{"formula": "orthorhombic Ni2W7Fe", "sg": "Amm2", "xc": "EAM (force field)", "cell volume per atom [Å3/atom]": 14.8}
{"formula": "monoclinic AgP2BiSe6", "sg": "P21", "xc": "PET-OMat-S (machine-learned potential)", "cell volume per atom [Å3/atom]": 29.5, "measured": "AgP2BiSe6 (R-3): volume 25.30 Å³/atom (293 K, diffraction)"}
{"formula": "orthorhombic Ti2ZrHf2N5", "sg": "Imm2", "xc": "GGA-PBEsol", "cell volume per atom [Å3/atom]": 10.7}
{"formula": "Ga4Sb3P", "sg": "P-43m", "xc": "PET-OMat-S (machine-learned potential)", "cell volume per atom [Å3/atom]": 27.6}
{"formula": "α-quartz GeO2", "sg": "P3221", "xc": "rigid-ion Morse (force field)", "cell volume per atom [Å3/atom]": 16.6, "measured": "volume 13.53 Å³/atom (diffraction)"}
{"formula": "SnGeSb4Te8", "sg": "Cm", "xc": "PBE+D3(BJ)", "cell volume per atom [Å3/atom]": 30.8}
{"formula": "hexagonal MoHfN2", "sg": "P-6m2", "xc": "GGA-PBE", "cell volume per atom [Å3/atom]": 12.7}
{"formula": "InAlN2", "sg": "Pmn21", "xc": "CHGNet 0.3.0 (machine-learned potential)", "cell volume per atom [Å3/atom]": 13.1}
{"formula": "orthorhombic Au2O3 (gold(III) oxide)", "sg": "Fdd2", "xc": "MACE-MPA-0 (machine-learned potential)", "cell volume per atom [Å3/atom]": 14.1, "measured": "volume 12.95 Å³/atom (diffraction)"}
{"formula": "hexagonal SnCu3", "sg": "P63/mmc", "xc": "BLYP", "cell volume per atom [Å3/atom]": 15.8, "measured": "SnCu3 (Cmcm): volume 14.29 Å³/atom (293 K, diffraction)"}
{"formula": "cubic AuPt3", "sg": "Pm-3m", "xc": "CHGNet 0.3.0 (machine-learned potential)", "cell volume per atom [Å3/atom]": 16.4}
{"formula": "trigonal SnO2 (tin dioxide)", "sg": "P3121", "xc": "GGA-PBEsol", "cell volume per atom [Å3/atom]": 16.4, "measured": "SnO2 (P42/mnm): volume 11.92 Å³/atom (diffraction)"}
{"formula": "orthorhombic Co4Rh", "sg": "Immm", "xc": "GGA-PBEsol", "cell volume per atom [Å3/atom]": 11.2}
{"formula": "tetragonal In2SbBi", "sg": "P4mm", "xc": "PBE+D3(BJ)", "cell volume per atom [Å3/atom]": 28.5}
{"formula": "hexagonal Co6LiP4", "sg": "P-6m2", "xc": "r2SCAN meta-GGA", "cell volume per atom [Å3/atom]": 10.9}
{"formula": "monoclinic Cd3ZnBa4O4Se4", "sg": "Pm", "xc": "MACE-MPA-0 (machine-learned potential)", "cell volume per atom [Å3/atom]": 24.9}
{"formula": "orthorhombic NiPt2Co", "sg": "Pmmm", "xc": "SevenNet-0 (machine-learned potential)", "cell volume per atom [Å3/atom]": 13.5}
{"formula": "W3PdGe2Si3", "sg": "Fmm2", "xc": "GGA-PBE", "cell volume per atom [Å3/atom]": 14.8}
{"formula": "Ga2CS", "sg": "R3m", "xc": "PET-OMAD-S (machine-learned potential)", "cell volume per atom [Å3/atom]": 15.8}
{"formula": "La4Au2CuAgAl12", "sg": "I4mm", "xc": "vdW-DF-cx", "cell volume per atom [Å3/atom]": 20.5}
{"formula": "orthorhombic InSc3N4", "sg": "Pmmm", "xc": "r2SCAN meta-GGA", "cell volume per atom [Å3/atom]": 11.8}
{"formula": "cubic MnCo", "sg": "Pm-3m", "xc": "GGA-PBEsol", "cell volume per atom [Å3/atom]": 11.1}
{"formula": "trigonal Ga2PAs", "sg": "P3m1", "xc": "SevenNet-l3i5 (machine-learned potential)", "cell volume per atom [Å3/atom]": 22.2}
{"formula": "In4GaPAs4", "sg": "Imm2", "xc": "GGA-PBEsol", "cell volume per atom [Å3/atom]": 26.5}
{"formula": "monoclinic CuCo2", "sg": "C2/m", "xc": "DFT-LDA", "cell volume per atom [Å3/atom]": 10.3}
{"formula": "CrFeRh2", "sg": "Pmmm", "xc": "GGA-PBEsol", "remark": "doubtful", "cell volume per atom [Å3/atom]": 12.5}
{"formula": "cubic Pb3Zn", "sg": "Pm-3m", "xc": "GGA-PBE", "cell volume per atom [Å3/atom]": 28.6}
{"formula": "trigonal Hg2SSe", "sg": "P3m1", "xc": "GGA-PBEsol", "cell volume per atom [Å3/atom]": 27.1}
{"formula": "In4Ga2As3P3", "sg": "P1", "xc": "DFT-LDA", "cell volume per atom [Å3/atom]": 24.3}
{"formula": "monoclinic MoWS2Se2", "sg": "Cm", "xc": "SevenNet-l3i5+D3(BJ) (machine-learned potential)", "cell volume per atom [Å3/atom]": 18.6}
{"formula": "L12-ordered Pt3Ni", "xc": "MEAM (force field)", "cell volume per atom [Å3/atom]": 14.1}
{"formula": "Te3Se5", "sg": "Pm-3m", "xc": "WC", "cell volume per atom [Å3/atom]": 25.2}